Cu8Ga7RhO16 (C2/m, no. 12) / r2SCANh / volume: 10.9 Å³/atom
Y2C electride (R-3m, no. 166) / r2SCAN+rVV10 / volume: 22.9 Å³/atom [measured: volume 22.71 Å³/atom (diffraction)]
RbMoSbO6(112) (Ima2, no. 46) / r2SCAN / surface energy γ: 0.85 J/m2
Zn8Ti7RuN16 (P1), no spin / r2SCANh / volumetric mass density: 5.14 g/cm³
Bi24PdSb7S48 (P1) / r2SCAN+rVV10 / heat of formation: -0.37 eV atom⁻¹
ThFe2SiC(131) (Cmcm, no. 63), no spin / PBEsol / surface energy γ: 2.41 J/m2
Ca7FeNb8F48 (P-1) / r2SCAN (remark: the magnetic order is undecided) / largest local moment: 3.46 μB / Js: 0.04 T / lowest energy among non-FM spin configurations, referenced to FM: -11 meV per magnetic atom
scheelite-type HfGeO4 / derived from HSE06, and from the study of doping limits (r2SCAN, against HSE06's band edges) / energy difference between the n-type and p-type doping limits: 3.72 eV
Ba2Zr2Si3O12 (P213) / DD-RSH-CAM with spin-orbit coupling / theoretical Eg: 8.05 eV
Ni4Pt5 (I4/mmm, no. 139) / r2SCAN+rVV10 / largest local moment: 1.02 μB / Js: 0.54 T / abs((N_↑ − N_↓)/(N_↑ + N_↓)) at EF: 59 % / lowest energy among non-FM spin configurations, referenced to FM: 6 meV per magnetic atom
colquiriite-type LiCaGaF6 / r2SCAN+rVV10 / modulus of rigidity (G): 36 GPa / modulus of elasticity: 92 GPa
ScNi5 (P6/mmm, no. 191) / r2SCAN / volumetric mass density: 7.50 g/cm³ / signed distance to the hull of all other phases (positive above): 14 meV/atom / E_coh: 4.81 eV atom⁻¹ / N(EF): 0.71 per eV per atom